Calculated properties

According to rVV10, a freestanding sheet of CuSnO2 (space group P4mm) (4-layer) has a mean nearest-neighbour distance of 2.042 Å, a vertical height h between the lowest and highest atoms of 14.74 Å and a mean interlayer d-spacing of 4.389 Å. At the WC level, the (010) facet of WVGe2Si2 (space group Cmmm) (8.0 Å thick layer) shows a mean density of states in a window of roughly ±0.2 eV centred on EF of 0.601 states/eV per atom. At the PET-OMAD-S (machine-learned potential) level, Pt8ZnMgAu2 (space group Cm) shows a formation energy from the elements of -0.22 eV per atom. At the PBE+D3(BJ) level, a freestanding sheet of HfSTe (space group P3m1) (3-layer) shows a mean nearest-neighbour distance of 2.652 Å, a vertical height h between the lowest and highest atoms of 15.75 Å and a mean interlayer d-spacing of 6.255 Å. According to MS2, the point defect Cu(i)^0 in AlInN2 (space group P3m1) (36-atom host supercell) has a calculated largest gap near EF of 0.253 eV and a calculated HOMO-LUMO energy gap ΔEHL of 0.000 eV. As measured, Al0.5In0.5N (alloy, wurtzite, P63mc) has an optical gap of 2.56 eV (film, sputtered on sapphire, degenerate n-type 10^20-10^21 cm-3, Burstein-Moss shifted). At the GGA-PBE level, the (001) facet of reidite (zirconium(IV) silicate) (5.3 Å thick layer) shows a specific surface energy of 0.84 J m⁻². At the GGA-PBEsol level, the point defect Vac(Sn)^0 in SnTaS2 (space group P63/mmc) (vs. pure elements, 32 atoms/cell) shows a defect formation energy of 0.97 eV. At the PBE+D3(BJ) level, Mo5Se7Te3 (space group Cm) shows a lattice parameter a of 28.28 Å, a cell parameter along the b axis of 3.346 Å, a cell length c of 6.794 Å, a density of 7.450 g cm⁻³, a mean nearest-neighbour distance of 2.562 Å and an angle β between the conventional lattice vectors a and c of 101.1 degrees. According to optB88-vdW, a sheet of Hf2SSe3 (space group C2/m) (3 layers) has a calculated minimum vertical band gap of 0.649 eV. In experiments on bulk Hf2SSe3 (alloy, P-3m1), the band gap is 1.35 eV (300 K, optical absorption edge). According to r²SCAN, Si3GeSn2 (space group P3m1) has a mean atomic volume of 24.9 A^3/atom. At the PBE+D3(BJ) level, a freestanding sheet of SnTiSe4 (space group C2/m) (2-layer) shows a mean density of states in a window of roughly ±0.2 eV centred on EF of 0.223 states/eV per atom. According to MACE-MPA-0 (machine-learned potential), Co5Fe2 (space group C2/m) has a softest optical mode frequency at q = 0 (negative if unstable) of 126.4 1/cm. According to GGA-PBEsol, the (100) facet of Al2Sc3N5 (space group C2/m) (17.7 Å thick layer) has a calculated bandgap energy of 0.33 eV. According to PBEsol+D3(BJ), a freestanding sheet of CuI (cuprous iodide) (space group P4/nmm) (3-layer) has an electron affinity (EA) of 2.99 eV. In experiments on CuI (F-43m), the electron affinity is 3 eV. At the GGA-PBEsol level, the (11-20) facet of PtCrTe2 (space group P-3m1) (8.3 Å thick layer) shows a magnetization M of 0.76 μ_B/atom. At the HSE06@PBE level, the (001) facet of α-cristobalite silicon(IV) oxide (8.8 Å thick layer) shows a calculated minimum vertical band gap of 5.570 eV. As measured, bulk SiO2 (P42/mnm) has an optical gap of 8.75 eV (single crystal, 290 K, optical absorption threshold). According to DFT-LDA, a freestanding sheet of SnZrS4 (space group C2/m) (3-layer) has an ionization potential (IP) of 6.65 eV. At the HSEsol level, a freestanding sheet of Bi2Sb2Se3Te3 (space group Pm) (2-layer) (remark: doubtful) shows an ionization potential (IP) of 5.78 eV. According to GGA-PBEsol, the (100) facet of PbMg (space group Pmma) (8.0 Å thick layer) has a specific surface energy of 0.49 J m⁻². At the GGA-PBE level, the (110) facet of PtMnAs (space group F-43m) (4.2 Å thick layer) shows a mean density of states in a window of roughly ±0.2 eV centred on EF of 0.692 states/eV per atom, a DOS spin polarization near EF of 34.93 % and a max. atomic spin moment ms of 3.941 μ_B. According to GGA-PBEsol, a neutral Al vacancy (next to 6 Al, 2 Ni and 4 W) in W2NiAl5 (space group P4/mmm) (32-atom cell, from the pure elements) has a defect formation energy of 2.89 eV. According to GGA-PBE, the (110) facet of zincblende gallium monophosphide (9.7 Å thick layer) has a mean nearest-neighbour distance of 2.363 Å, a separation of the film's two opposite outermost atomic planes of 8.189 Å and a shortest interatomic contact of 2.342 Å. According to r²SCAN, Co4WTa (space group P-6m2) (remark: doubtful: it includes the strain energy of another functional's geometry) has a formation energy from the elements of 0.07 eV per atom. According to revPBE+D3(BJ), the (111) facet of pyrite-type magnesium ditelluride (4.1 Å thick layer) has a work function Φ of 4.64 eV.